First-principles data

* BaLa7N14Zr6 (space group R-3, No. 148): DFT (r2SCAN) volume per atom 15.3 Å³/atom
* Ge7Ir8SiSr3 (space group P4mm, No. 99): DFT (r2SCAN) volume per atom 19.4 Å³/atom
* AgCuP2N4 (space group I-4): HSE06+D3 volume per atom 10.1 Å³/atom
* In2AlI5 (space group C2/m): DFT (r2SCAN) volume per atom 44.9 Å³/atom
* Ga4Li3MgNO7 (space group Cm, No. 8): r²SCAN+rVV10 volume per atom 8.9 Å³/atom
* CsI12Rb3Sn4 (space group Im-3, No. 204): r²SCAN+rVV10 volume per atom 45.2 Å³/atom
* Ga2Pd2Pr (space group P4/nmm, No. 129): DFT (r2SCAN) volume per atom 19.2 Å³/atom
* Cu2CdIn2Se5 (space group Cm): r²SCAN+rVV10 volume per atom 25.1 Å³/atom
* hafnia (HfO2) (space group C2/m, No. 12): DFT (r2SCAN) volume per atom 14.5 Å³/atom; vs lab value: HfO2 (P21/c): volume 11.53 Å³/atom (diffraction)
* CsCu7 (space group P-3m1, No. 164): r²SCAN+rVV10 volume per atom 22.4 Å³/atom
* Cl2CsF3Si (space group C2, No. 5): r²SCAN+rVV10 volume per atom 21.8 Å³/atom
* Ca3CdO4 (space group P-3m1, No. 164): r²SCAN+rVV10 volume per atom 13.4 Å³/atom
* GaVO4 (space group C2/m): DFT (r2SCAN) volume per atom 11.3 Å³/atom
* Al2TiO5 (space group P-1): DFT (r2SCAN) volume per atom 9.3 Å³/atom
* NaMgHf2AuB5 (space group P-3m1): DFT (r2SCAN) volume per atom 12.6 Å³/atom
* Lu6Os6Ga16Si (space group Fm-3m): MS2 volume per atom 16.9 Å³/atom
* Y2MoO6 (space group P321): r²SCAN+U volume per atom 13.2 Å³/atom; vs lab value: Y2MoO6 (C2/c): volume 12.70 Å³/atom (diffraction)
* Hf4KN9Nb2 (space group P2/m, No. 10): DFT (r2SCAN) volume per atom 14.0 Å³/atom
* N18Re2W9 (space group P-62m, No. 189): DFT (r2SCAN) volume per atom 10.4 Å³/atom
* B4Ba2In4LaN4 (space group Fmm2, No. 42): DFT (r2SCAN) volume per atom 20.9 Å³/atom
* BaBe13 (space group P4/mbm, No. 127): DFT (r2SCAN) volume per atom 11.4 Å³/atom
* Zn16Ge15Sb32Po (space group P-4): HSEsol volume per atom 28.3 Å³/atom
* La4Ni15Br (space group R-3m): DFT (r2SCAN) volume per atom 15.9 Å³/atom
* Ba3CrO5 (space group P4/mmm, No. 123): DFT-PBEsol volume per atom 15.6 Å³/atom